## D03-ordered Fe3Al, (111) in-plane biaxial strain of +3.6%, no out-of-plane cell relaxation
r²SCAN+SOC results
magnetization M: 1.94 μ_B/atom
measured: unstrained Fe3Al (Fm-3m): saturation moment per atom = 1.3 μB

## MoCo3 [P63/mmc], on the lattice of MoRh3
PBEsol results
magnetization M: 0.34 μ_B/atom

## NiPt [No. 166], (10-10)-plane biaxial strain: +2.25%
LDA results
magnetization M: 0.49 μ_B/atom
measured: unstrained NiPt (disordered, Fm-3m): saturation moment per atom = 0.25 μB (disordered, vibrating sample magnetometer)

## Rb2V2Br5Cl [No. 38]
r²SCAN results
remark: not the ground state
magnetization M: 0.60 μ_B/atom

## B2 NiMn
mBEEF results
magnetization M: 2.44 μ_B/atom

## NbMoSeTe3 [P3m1], -1.5% biaxial strain in the (0001) plane
HSE06 results
magnetization M: 0.14 μ_B/atom

## Co3Pt [Pm-3m]
rev-vdW-DF2+SOC results
magnetization M: 1.33 μ_B/atom

## Heusler HfCo2Ga, [111] axis strained uniaxially by -3%
LDA (VWN) results
magnetization M: 0.20 μ_B/atom
measured: unstrained HfCo2Ga (Fm-3m): saturation moment per atom = 0.15 μB

## PbRuTeO6 [No. 149], under 2.5 GPa
PBEsol results
magnetization M: 0.22 μ_B/atom

## B2 MnPd [No. 221], (001)-plane biaxial strain: -1.2%
r²SCAN results
remark: not the ground state
magnetization M: 2.31 μ_B/atom

## CrMn2Ga [No. 225]
r²SCAN+SOC results
remark: doubtful: the run may have ended in a false, metastable or unconverged electronic or spin state
magnetization M: 2.88 μ_B/atom

## Cr2InGaO6 [No. 6]
PBEsol results
magnetization M: 0.60 μ_B/atom

## CrC [Fm-3m]
r²SCAN results
magnetization M: 0.93 μ_B/atom

## Mn2CuMoO6 [No. 146]
r²SCAN results
magnetization M: 0.90 μ_B/atom

## TiCuAg [No. 107]
LAK results
magnetization M: 0.21 μ_B/atom

## NiFeSe2 [P-4m2]
r²SCAN+rVV10 results
remark: not the ground state
magnetization M: 0.85 μ_B/atom